{"formula": "hexagonal BaCdOSe", "sg": "P63mc", "xc": "r²SCAN", "computed band-gap energy [eV]": 2.11}
{"formula": "stannite-type copper zinc tin selenide", "xc": "TASK", "computed band-gap energy [eV]": 0.24, "measured": "Cu2ZnSnSe4 (kesterite, I-4): band gap 1.0 eV (approximate value)"}
{"formula": "rhombohedral HgGeF6", "sg": "R-3", "xc": "DD-r²SCANH", "computed band-gap energy [eV]": 7.66}
{"formula": "trigonal Sc2MnIr2Sn", "sg": "P-3m1", "xc": "HSE", "computed band-gap energy [eV]": 0.00}
{"formula": "geikielite (MgTiO3)", "sg": "R-3", "xc": "HSE", "computed band-gap energy [eV]": 5.23, "measured": "band gap 3.7 eV (geikielite)"}
{"formula": "B2 RhAl", "sg": "Pm-3m", "case": "-1% uniaxial strain along [110]", "xc": "HSE", "computed band-gap energy [eV]": 0.00}
{"formula": "trigonal MgPbSnS3", "sg": "P3m1", "xc": "HSE", "computed band-gap energy [eV]": 0.55}
{"formula": "trigonal CaAg2SeTe", "sg": "P3m1", "xc": "HSE", "computed band-gap energy [eV]": 1.23}
{"formula": "monoclinic CsBeAs", "sg": "C2/m", "xc": "HSE", "computed band-gap energy [eV]": 2.20}
{"formula": "MgZnO2", "sg": "P4/mmm", "case": "-0.5% uniaxial strain along [110]", "xc": "evGW0@r²SCAN", "computed band-gap energy [eV]": 4.12, "measured": "Mg0.5Zn0.5O (alloy): band gap 4.5 eV (film, metastable solid solution)"}
{"formula": "cubic TaIrSi", "sg": "F-43m", "case": "under biaxial strain of -2.25% in the (001) plane, other dimensions fixed", "xc": "GW (G0W0@HSE06)", "computed band-gap energy [eV]": 1.10}
{"formula": "wurtzite ZnO", "sg": "P63mc", "case": "-0.75% biaxial strain in the (10-10) plane", "xc": "HSE", "computed band-gap energy [eV]": 2.51, "measured": "unstrained ZnO (P63mc): band gap 3.37 eV (powder, 10 K, photoluminescence)"}